Simulation summary

| Formula | Symmetry | Case | Method | Result | experimental value |
|---|---|---|---|---|---|
| ilmenite-type silver antimonate | - | - | r2SCAN meta-GGA | density 6.681 g/cm³; mean distance to the nearest neighbour 2.071 Å; lattice constant a 5.341 Å; lattice constant c 16.76 Å; mean distance from the Ag site to its 6 nearest neighbours 2.536 Å | a = 5.327 Å (powder, X-ray diffraction) |
| Cd3ZnS4 | Pm | - | r2SCAN meta-GGA | density 4.615 g/cm³; mean distance to the nearest neighbour 2.441 Å; lattice constant a 6.651 Å; lattice constant b 4.056 Å; lattice constant c 7.080 Å; β of the conventional cell 90.11 ° | - |
| B2 MnRh | - | - | DFT (PBEsol) | density 9.736 g/cm³; mean distance to the nearest neighbour 2.596 Å; lattice constant a 2.997 Å; mean distance from the Mn site to its 8 nearest neighbours 2.596 Å | a = 3.051 Å (CsCl type (B2), X-ray diffraction) |
| wurtzite aluminum arsenide | - | - | DFT (PBEsol) | density 3.691 g/cm³; mean distance to the nearest neighbour 2.458 Å; lattice constant a 4.009 Å; lattice constant c 6.589 Å; mean distance from the As site to its 4 nearest neighbours 2.460 Å | AlAs (zincblende, F-43m): density = 3.76 g/cm³ |
| Ga2NSb | Cm | - | DFT (PBEsol) | density 6.156 g/cm³; mean distance to the nearest neighbour 2.144 Å; lattice constant a 19.75 Å; lattice constant b 3.640 Å; lattice constant c 6.197 Å; β of the conventional cell 90.59 ° | - |
| YScAuGa | P42/mmc, tetragonal | - | DFT (PBEsol) | density 8.086 g/cm³; mean distance to the nearest neighbour 2.990 Å | - |
| ScVF6 | P-31m, trigonal | - | PBE+D3(BJ) | density 2.928 g/cm³; mean distance to the nearest neighbour 1.975 Å; lattice constant a 4.996 Å; lattice constant c 5.507 Å; mean distance from the F site to its 2 nearest neighbours 2.009 Å | - |
| InAlO3 | R3c, rhombohedral | - | r2SCAN meta-GGA | density 6.193 g/cm³; mean distance to the nearest neighbour 1.930 Å; lattice constant a 5.145 Å; mean distance from the In site to its 6 nearest neighbours 2.195 Å | - |
| RuNi2Si6 | I4/mmm, tetragonal | - | DFT (PBE) | density 5.111 g/cm³; mean distance to the nearest neighbour 2.372 Å; lattice constant a 3.892 Å; lattice constant c 16.60 Å; mean distance from the Ru site to its 8 nearest neighbours 2.437 Å | - |
| thallium hexafluoroarsenate | R-3, rhombohedral | - | r2SCAN meta-GGA | density 5.388 g/cm³; mean distance to the nearest neighbour 1.896 Å; lattice constant a 7.471 Å; lattice constant c 7.524 Å; mean distance from the Tl site to its 12 nearest neighbours 3.031 Å | a = 7.508, c = 7.674 Å (single crystal, 200 K, single-crystal X-ray diffraction) |
| CuScF2I2 | P4mm | - | PBE+D3(BJ) | density 5.201 g/cm³; mean distance to the nearest neighbour 2.335 Å; lattice constant a 3.866 Å; lattice constant c 8.552 Å; mean distance from the I site to its first shell of neighbours 2.760 Å | - |
| Lu4RuAuAg2 | R-3m, rhombohedral | - | DFT (PBEsol) | density 12.48 g/cm³; mean distance to the nearest neighbour 2.887 Å; lattice constant a 4.855 Å; lattice constant c 23.74 Å; mean distance from the Ru site to its 8 nearest neighbours 2.925 Å | - |
| rock-salt CaO | Fm-3m | - | DFT (PBEsol) | density 3.419 g/cm³; mean distance to the nearest neighbour 2.388 Å; lattice constant a 4.776 Å; mean distance from the O site to its 6 nearest neighbours 2.388 Å | density = 3.4 g/cm³ (298 K), a = 4.81 Å (cubic, powder, 298 K, X-ray diffraction) |
| K3ZnCl5 | I4/mcm, tetragonal | - | DFT (PBEsol) | density 2.453 g/cm³; mean distance to the nearest neighbour 2.662 Å; lattice constant a 8.398 Å; lattice constant c 13.82 Å; mean distance from the K site to its first shell of neighbours 3.319 Å | - |
| NaBiH6 | R-3 | +0.75% biaxial strain in the (0001) plane | DFT (PBE) | density 3.517 g/cm³; mean distance to the nearest neighbour 1.961 Å; shortest distance from Bi to its first shell of neighbours 1.913 Å; longest distance from Bi to its first shell of neighbours 1.913 Å | - |
| MgLaYO4 | I4mm | - | r2SCAN meta-GGA | density 5.884 g/cm³; mean distance to the nearest neighbour 2.072 Å; lattice constant a 3.829 Å; lattice constant c 12.17 Å; mean distance from the Y site to its 5 nearest neighbours 2.408 Å | - |
| rock-salt NaCl | Fm-3m | - | DFT (PBE) | density 2.103 g/cm³; mean distance to the nearest neighbour 2.847 Å; lattice constant a 5.693 Å; mean distance from the Cl site to its 6 nearest neighbours 2.847 Å | density = 2.17 g/cm³ (rock salt), a = 5.63 Å (X-ray diffraction) |
| Sn2SeTe | R-3m, rhombohedral | - | DFT (PBEsol) | density 6.448 g/cm³; mean distance to the nearest neighbour 3.024 Å; lattice constant a 4.331 Å; lattice constant c 21.12 Å; mean distance from the Sn site to its 6 nearest neighbours 3.059 Å | - |
| LiNa2SbI6 | P4/m | - | DFT (PBE) | density 3.894 g/cm³; mean distance to the nearest neighbour 3.088 Å; lattice constant a 8.253 Å; lattice constant c 5.859 Å; mean distance from the Na site to its 4 nearest neighbours 3.533 Å | - |
| Pb2ScTaS6 | Pmma | - | DFT (PBE) | density 5.986 g/cm³; mean distance to the nearest neighbour 2.551 Å; lattice constant a 9.535 Å; lattice constant b 6.952 Å; lattice constant c 6.970 Å | - |
| ZrTiGe2Si2 | F222, orthorhombic | - | DFT (PBEsol) | density 5.943 g/cm³; mean distance to the nearest neighbour 2.633 Å; lattice constant a 5.012 Å; lattice constant b 8.573 Å; lattice constant c 8.858 Å; mean distance from the Zr site to its 10 nearest neighbours 2.788 Å | - |
| Mg3Zn5Te8 | Pmm2, orthorhombic | Pmm2 order with 25% unlike pairs | r2SCAN meta-GGA | density 4.850 g/cm³; mean distance to the nearest neighbour 2.681 Å; lattice constant a 4.406 Å; lattice constant b 17.77 Å; lattice constant c 6.212 Å | - |
| NaCl-type tin arsenide | - | - | r2SCAN meta-GGA | density 6.758 g/cm³; mean distance to the nearest neighbour 2.876 Å; lattice constant a 5.752 Å; mean distance from the As site to its 6 nearest neighbours 2.876 Å | a = 5.722 Å (powder XRD) |
| Hf3VWC5 | R3m, rhombohedral | - | r2SCAN meta-GGA | density 12.26 g/cm³; mean distance to the nearest neighbour 2.215 Å; lattice constant a 3.169 Å; lattice constant c 38.79 Å; mean distance from the Hf site to its 6 nearest neighbours 2.279 Å | - |
| CoAgSn2 | Pmn21, orthorhombic | - | DFT (PBE) | density 8.362 g/cm³; mean distance to the nearest neighbour 2.652 Å; lattice constant a 3.334 Å; lattice constant b 6.884 Å; lattice constant c 6.996 Å; mean distance from the Sn site to its first shell of neighbours 2.587 Å | - |
| In2NP | P3m1, trigonal | - | DFT (PBE) | density 5.447 g/cm³; mean distance to the nearest neighbour 2.316 Å; lattice constant a 3.889 Å; lattice constant c 12.78 Å; mean distance from the In site to its first shell of neighbours 2.374 Å | - |
| rock-salt cerium monosulfide | - | - | DFT (PBEsol) | density 6.522 g/cm³; mean distance to the nearest neighbour 2.799 Å; lattice constant a 5.597 Å; mean distance from the Ce site to its 6 nearest neighbours 2.799 Å | density = 5.98 g/cm³ (cubic), a = 5.778 Å |
| AgPO3 | R3m | - | DFT (PBEsol) | density 4.531 g/cm³; mean distance to the nearest neighbour 1.689 Å; lattice constant a 5.485 Å; mean distance from the P site to its 3 nearest neighbours 1.503 Å | - |
| Nb2TaN3 | C2/m | - | DFT (PBEsol) | density 10.78 g/cm³; mean distance to the nearest neighbour 2.170 Å; lattice constant a 10.19 Å; lattice constant b 3.050 Å; lattice constant c 8.923 Å; β of the conventional cell 114.7 ° | - |
| BiGaH6 | Fm-3m, cubic | - | DFT (PBEsol) | density 4.257 g/cm³; mean distance to the nearest neighbour 1.784 Å; lattice constant a 7.630 Å; mean distance from the Ga site to its 6 nearest neighbours 1.743 Å | - |
| HfZr2N3 | I4/mmm, tetragonal | - | DFT (PBE) | density 9.331 g/cm³; mean distance to the nearest neighbour 2.266 Å; lattice constant a 3.232 Å; lattice constant c 13.73 Å; mean distance from the Zr site to its 6 nearest neighbours 2.294 Å | - |
| germanium diselenide | P42/mnm, tetragonal | - | DFT (PBE) | density 5.224 g/cm³; mean distance to the nearest neighbour 2.561 Å; lattice constant a 6.202 Å; lattice constant c 3.810 Å; mean distance from the Se site to its 3 nearest neighbours 2.599 Å | GeSe2 (amorphous): density = 4.16 g/cm³ (293 K) |